Simulation summary

According to SCAN, neutral $\mathrm{V_{Co}}$ in CoPd$_3$ (No. 221) (32-atom cell) (remark: doubtful: the cells may be in different spin or electronic states, so their differences needn't come from the stated change) has a density of states within about 0.4 eV of the Fermi level of 0.946 states/eV per atom, a spin polarisation near the Fermi level of -49.00 %, a net spin moment of the cell of 23.54 μB and a largest spin moment on one atom of 2.348 μB.
At the DFT-r2SCAN level, B20 PtAl (No. 198) (remark: doubtful) shows a density of states within about 0.4 eV of the Fermi level of 0.156 states/eV per atom.
According to DFT-r2SCAN, Ti4CN3 (Cmmm) has a density of states within about 0.4 eV of the Fermi level of 0.352 states/eV per atom.
At the DFT (LDA) level, Ni6CuAu5 (Pmm2) shows a density of states within about 0.4 eV of the Fermi level of 1.036 states/eV per atom and a largest spin moment on one atom of 0.285 μB.
At the DFT-PBEsol level, ZrTiN$_2$ (No. 187) shows a density of states within about 0.4 eV of the Fermi level of 0.291 states/eV per atom.
According to RPBE, TaNb$_3$O$_8$ (No. 65) has a density of states within about 0.4 eV of the Fermi level of 0.470 states/eV per atom.
At the DFT (LDA) level, Sc3In2Ga3 (P-6m2) shows a density of states within about 0.4 eV of the Fermi level of 0.800 states/eV per atom.
According to RPBE, VTaO$_4$ (No. 109) has a density of states within about 0.4 eV of the Fermi level of 0.330 states/eV per atom, a spin polarisation near the Fermi level of 98.37 % and a largest spin moment on one atom of 1.769 μB.
At the DFT-PBE level, $\mathrm{Te_{As}}$ (next to 4 Al) in GaAl$_5$N$_3$As$_3$ (No. 156) (1 in 12) shows a density of states within about 0.4 eV of the Fermi level of 0.095 states/eV per atom.
According to DFT-r2SCAN, SrCuSb (No. 194) (remark: doubtful) has a density of states within about 0.4 eV of the Fermi level of 0.089 states/eV per atom.
According to DFT-PBE, filled skutterudite LaFe$_4$P$_{12}$ (remark: doubtful) has a density of states within about 0.4 eV of the Fermi level of 0.307 states/eV per atom.
According to DFT-PBEsol, a neutral Ba vacancy (site 1 of 2) in Ba3TaTi2O9 (Cmmm) (30-atom cell) has a density of states within about 0.4 eV of the Fermi level of 0.000 states/eV per atom.
At the DFT-PBEsol level, Fe$_2$B (No. 140) shows a density of states within about 0.4 eV of the Fermi level of 0.867 states/eV per atom, a spin polarisation near the Fermi level of -6.25 % and a largest spin moment on one atom of 1.651 μB. When Fe2B (I4/mcm) is measured, the ordered moment is 1.9 μB (tetragonal CuAl2-type, for Fe).
At the DFT-PBEsol level, HfNb$_3$N$_4$ (No. 44) shows a density of states within about 0.4 eV of the Fermi level of 0.311 states/eV per atom.
According to DFT-r2SCAN, WB (C2/c) has a density of states within about 0.4 eV of the Fermi level of 0.293 states/eV per atom.
At the PBE+U level, W$_3$VO$_8$ (No. 8) shows a density of states within about 0.4 eV of the Fermi level of 0.343 states/eV per atom.
At the GFN1-xTB (tight binding) level, a two-dimensional structure of NbSe$_2$ (under +2.4% of biaxial strain in its plane) shows a density of states within about 0.4 eV of the Fermi level of 1.058 states/eV per atom.
According to rev-vdW-DF2, NbWMo$_2$S$_8$ (No. 156) has a density of states within about 0.4 eV of the Fermi level of 0.187 states/eV per atom.
At the DFT-PBEsol level, Pt$_2$HgTe$_3$ (No. 164) shows a density of states within about 0.4 eV of the Fermi level of 0.260 states/eV per atom.
According to rVV10, a neutral vacant Mo site in monoclinic WTiMo₂Te₈ (Cm) (24-atom cell) has a density of states within about 0.4 eV of the Fermi level of 0.650 states/eV per atom.
At the vdW-DF level, a neutral N vacancy (next to 3 Mo and 3 V) in VMo3N4 (P-3m1) (32-atom cell) shows a density of states within about 0.4 eV of the Fermi level of 0.478 states/eV per atom.
According to DFT-PBE, a two-dimensional structure of SnSeTe has a density of states within about 0.4 eV of the Fermi level of 0.378 states/eV per atom.
According to DFT-r2SCAN, MnCoSn$_2$ (No. 225) (remark: not the ground state) has a density of states within about 0.4 eV of the Fermi level of 0.758 states/eV per atom, a spin polarisation near the Fermi level of -45.21 % and a largest spin moment on one atom of 3.877 μB.
According to rev-vdW-DF2, $\mathrm{Si_{Al}}$ in B2 RuAl (1 in 16) has a density of states within about 0.4 eV of the Fermi level of 0.696 states/eV per atom.